Simulation summary

Sn₂Ge₅Si (R3m, rhombohedral), neutral missing germanium atom (site 1 of 5), 32-atom simulation cell by GGA-PBEsol => average outward relaxation of the first-neighbor shell around the defect -0.547 Å, greatest distance moved by any host atom 1.921 Å
1T-hafnium diselenide, 2D form, 4-layer by r²SCAN => CBM depth below vacuum 5.09 eV
SrRu₂As₂ (strontium ruthenium arsenide) (I4/mmm, tetragonal), (100) facet, d_slab = 6.2 Å by GGA-PBE => computed band-gap energy 0.00 eV; vs experiment: bulk SrRu2As2 (I4/mmm): band gap 0 eV (a metal, no gap)
Ba₄Te₃Se (Pm-3m, cubic) by PBE+D4 => E_f -1.84 eV per atom
B2 VMn by GGA-PBE => E_f -0.30 eV per atom
alpha-cristobalite silica(001), d_slab = 8.8 Å by r²SCAN => CBM depth below vacuum 4.30 eV; vs experiment: SiO2 (amorphous): electron affinity 0.9 eV (300 K, approximate)
GaAl4As5 (Imm2) by PET-OMat-S+D3(BJ) (machine-learned potential) => elastic-constant Debye temperature TD 367.2 K
ScIn₃O₆ (scandium indium oxide) (Pc, monoclinic) by r²SCAN => CBM effective mass 0.28 m0
sodium hydride (NaH) (Fm-3m, cubic), (001) facet, d_slab = 7.2 Å by r²SCAN => computed band-gap energy 3.79 eV
ruthenium aluminide (RuAl), (110) thin film, approximately 11 Å thick by GGA-PBE => work function φ 4.72 eV
W₂SSe₃ (C2/m, monoclinic), 2D form, 2-layer by r²SCAN+D3(BJ) => reciprocal of the direction-averaged inverse hole effective mass 1.026 m0
vacancy-ordered double perovskite rubidium hexachlorostannate by rSCAN (remark: doubtful: it includes the strain energy of another functional's geometry) => E_f -1.74 eV per atom; vs experiment: formation enthalpy -1529 kJ/mol (powder, 298 K, solution calorimetry)